DFT results

* Ba2VS4 (barium vanadium sulfide) [I4/mmm], Fe substituting for vanadium, substituted fraction x = 1/5: DFT-HSE06 density of states within about 0.4 eV of the Fermi level 0.331 states/eV per atom, spin polarisation near the Fermi level 29.07 %, net spin moment of the cell 8.094 μB, largest spin moment on one atom 3.944 μB
* ZrNbNO3 [P21], neutral vacant O site (next to 1 Nb and 2 Zr), 24-atom cell, chemical potentials of the pure elements: DFT-HSE06 formation energy 5.50 eV
* YScCr2O8 (yttrium scandium chromium oxide) [I-4m2], (100) surface, slab thickness = 10.4 Å: PET-OMat-S (machine-learned potential) surface energy 0.38 J/m²
* Sr-Zn-Sn compound SrZnSn2 [P21/m], (010) surface, slab thickness = 4.5 Å: DFT-PBEsol work function 4.09 eV
* Sr2UCu2S5 (strontium uranium copper sulfide) [C2/m], neutral vacant Cu site, 30-atom host supercell: DFT-r2SCAN net spin moment of the cell 5 μB, largest spin moment on one atom 1.728 μB
* BeCN2 [I-4m2]: DFT-r2SCAN formation energy -0.57 eV per atom
* L12 Fe3Pt [Pm-3m]: HISS density of states within about 0.4 eV of the Fermi level 0.634 states/eV per atom, spin polarisation near the Fermi level -72.24 %, largest spin moment on one atom 3.343 μB [experiment: ordered moment 2.7 μB (for Fe)]
* ordered Cs1.5Rb0.5GeCl3Br [Amm2]: N12-SX calculated band gap 2.48 eV
* Cd3Se2Te(010) surface [Imm2], slab thickness = 13.2 Å: HISS ionization potential 6.13 eV
* NaTaOCl4 [C2/m], sheet, 2-layer: HSE06+D3 (remark: doubtful: the cells may differ in a second way, such as a distortion that only some of them made, so their differences needn't come from the stated change) calculated smallest direct gap 4.403 eV
* Ca-Pb compound CaPb [P4/mmm]: DFT (LDA) calculated band gap 0.00 eV
* Nb-W-Mo compound NbW3Mo6 [P21/m], (010) surface, slab thickness = 8.9 Å: DFT-HSE06 calculated band gap 0.00 eV